compound & symmetry & system & experiment & method & remark & result \\
\hline
wurtzite copper(I) chloride & - & - & CuCl (zincblende, F-43m): bulk modulus 39.33 GPa (single crystal, adiabatic, ultrasonic pulse) & SevenNet-0 (machine-learned potential) & - & bulk modulus 60 GPa \\
La₂CoCuSb₄ & P4̄m2 & +1.5% isotropic strain within the (001) plane & - & WC & doubtful & largest on-site spin moment 0.833 Bohr magnetons \\
SrSi2 & R-3m & - & - & r²SCAN+D4 & - & N(E) within ~0.2 eV of E_F 0.158 states/eV per atom \\
HfWTi2O8 & Pm & +1% biaxial strain in the (001) plane, other dimensions held & - & PBE & doubtful & N(E) within ~0.4 eV of E_F 0.434 states/eV per atom \\
Au₂In₂SSe₃ & C2 & - & - & MACE-MPA-0 (machine-learned potential) & doubtful: it relaxed to a cell whose proportions differ from the given one's by over 8% & lowest Γ-point phonon frequency excluding acoustic modes (imaginary reported as negative) 38.86 cm^-1 \\
RhCo & P6̄m2 & - & - & PET-OMat-S (machine-learned potential) & - & cell volume per atom 12.7 Å3/atom \\
W₄SeS₇ & Cm & - & - & GFN1-xTB (tight binding) & - & calculated lowest direct bandgap 1.906 eV \\
manganese gallium nitride & Pm3̄m & +1.8% shear deformation between [110] and [001] & - & MACE-MPA-0 (machine-learned potential) & - & E_strain 0.894 meV per atom; shear component of the stress tensor 1.449 GPa \\
MgZn2O3 & I-4m2 & -1.2% biaxial strain in the (001) plane & - & SevenNet-l3i5 (machine-learned potential) & without LO-TO splitting & ω_max(Γ) 578 cm^-1 \\
Hg₅Se₄Te & I4̄m2 & - & - & MACE-MPA-0 (machine-learned potential) & - & cell volume per atom 32.3 Å3/atom \\
Hg₃SSeTe & P3m1 & - & - & PET-OMat-S+D3(BJ) (machine-learned potential) & without LO-TO splitting & ω_max(Γ) 258 cm^-1 \\
beta-silicon nitride & - & +2% isotropic strain within the (101̄0) plane & Si3N4 (amorphous): electron mass 0.5 m_e (film, approximate value) & PBE & - & average electron effective mass 0.49 m_e \\
InGaP₂ & P3m1 & - & - & PBE & - & bulk modulus 64 GPa \\
Hf₂SnGeO₈ & Immm & -1.6% isotropic strain within the (001) plane & - & HSE06 & - & calculated electronic band gap 3.75 eV \\
aluminum diboride & P6/mmm & -4.5% isotropic strain within the (0001) plane & - & PBE & - & lowest Γ-point phonon frequency excluding acoustic modes (imaginary reported as negative) 333.6 cm^-1 \\
GaAlNP & P6̄m2 & - & - & SevenNet-0 (machine-learned potential) & - & second-order elastic constant C44 44.16 GPa; Poisson's ratio (Hill) 0.406 \\
MgAl2ZrO6 & P4/mmm & - & - & PET-OMat-S+D3(BJ) (machine-learned potential) & - & cell volume per atom 9.6 Å3/atom \\
PdNiGeSi & Pmm2 & P = 4.5 GPa & - & WC & - & N(E) within ~0.2 eV of E_F 0.307 states/eV per atom; ⟨v_F⟩ 6.166 10⁵ m/s \\
Li₂TiGeO₅ & P4/nmm & - & - & PBEsol & - & average electron effective mass 2.40 m_e \\
Ga₃P₂As & P3m1 & +0.8% isotropic strain within the (0001) plane & - & GFN1-xTB (tight binding) & - & E_strain 1.258 meV per atom; mean in-plane normal stress in the tension-positive convention 1.072 GPa \\
LuY2Ni2 & Pnnm & - & - & PBE & - & magnetic moment per atom 0.00 μB per atom \\
W₃MoO₁₂ & I4mm & uniaxially strained by -2.4% along [110], zero transverse strain & - & PBEsol & - & calculated electronic band gap 0.34 eV \\
wurtzite GaN & P63mc & - & electron mass 0.2 m_e (wurtzite) & PW91 & - & average electron effective mass 0.16 m_e \\
Hf₂TaS₅Se & Cm & +3% isotropic strain within the (001) plane & - & PBE+D3(BJ) & - & distance from tantalum to the furthest atom in its first coordination sphere 2.589 Å; strain perpendicular to the (001) plane -1.116 % \\
Ga₂AlN₃ & P3m1 & P = 12 GPa & - & PBEsol & - & harmonic average of the effective mass of holes over crystal directions 0.652 m_e \\
HfTi₃ & P4/mmm & - & - & BLYP & without LO-TO splitting & ω_max(Γ) 201 cm^-1 \\
pyrochlore indium disilicate & - & P = 6 GPa & In2Si2O7 (C2/m) at ambient pressure: volume 11.89 Å³/atom (300 K, diffraction) & PET-OMAD-S (machine-learned potential) & - & cell volume per atom 9.4 Å3/atom \\
In₅P₄As & Imm2 & - & - & PBE & - & isotropic shear modulus μ (Hill approximation) 29.90 GPa; modulus of elasticity (Hill average) 76.31 GPa \\
Ge₅Sn₃ & P3m1 & -3% isotropic strain within the (112̄0) plane & - & PBE & - & N(E) within ~0.2 eV of E_F 0.093 states/eV per atom; E_strain 18.05 meV per atom; mean in-plane normal stress in the tension-positive convention -3.328 GPa \\
B4 magnesium oxide & - & +2% (101̄0) biaxial strain, out-of-plane dimension fixed & unstrained MgO (rocksalt, Fm-3m): highest zone-centre phonon 401 cm⁻¹ (powder, IR absorption) & PET-OMAD-S (machine-learned potential) & without LO-TO splitting & ω_max(Γ) 510 cm^-1 \\
WReO₆ & P4/mmm & +1% uniaxial deformation along [001] & - & PBEsol & - & N(E) within ~0.2 eV of E_F 0.170 states/eV per atom; E_strain 2.366 meV per atom; stress along the uniaxial loading direction (positive for tension) 6.058 GPa \\
ZrTi5N6 & C2/m & - & - & PBE & - & minimum distance from N to its nearest neighbors 2.099 Å; distance from nitrogen to the furthest atom in its first coordination sphere 2.224 Å \\